Computed values

4Hc-TaSe2 [P63mc] | rev-vdW-DF2 | volume per atom: 21.9 A^3/atom; vs experiment: volume 21.75 Å³/atom (diffraction)
Y4HfN5 [I4/m] | r2SCAN | volume per atom: 13.9 A^3/atom
Al2In2Pd7Pt [Pm] | r2SCAN+rVV10 | volume per atom: 15.3 A^3/atom
corundum-type rhodium(III) oxide | HSE06 | volume per atom: 10.4 A^3/atom
Ta3Te2 [P4/nmm] | r2SCAN+rVV10 | volume per atom: 22.5 A^3/atom
M-fergusonite dysprosium tantalate | r2SCAN | volume per atom: 12.2 A^3/atom; vs experiment: DyTaO4 (P2/c): volume 12.36 Å³/atom (diffraction)
TaS [P-6m2] | PBEsol | volume per atom: 15.0 A^3/atom
Pd16Zn7Zr6 [Fm-3m] | r2SCAN | volume per atom: 16.0 A^3/atom
Nb2TeSe3I4 [Pc] | r2SCAN+rVV10 | volume per atom: 35.4 A^3/atom
AlBa3H2NO3 [Cmce] | r2SCAN+rVV10 | volume per atom: 15.4 A^3/atom
L12 Pt3Ga [Pm-3m] | r2SCAN | volume per atom: 14.9 A^3/atom; vs experiment: Pt3Ga (P4/mbm): volume 14.76 Å³/atom (diffraction)
AsCo2O6Ta [R-3] | r2SCAN+U+rVV10 | volume per atom: 12.3 A^3/atom
Ga2Rh2Ti [P-3m1] | r2SCAN | volume per atom: 15.9 A^3/atom
Pt2Sb [Pnma] | r2SCAN | volume per atom: 18.1 A^3/atom
BLa3N3 [P4/mmm] | PBEsol | volume per atom: 15.9 A^3/atom
ScZn [Pm-3m] | r2SCAN | volume per atom: 18.5 A^3/atom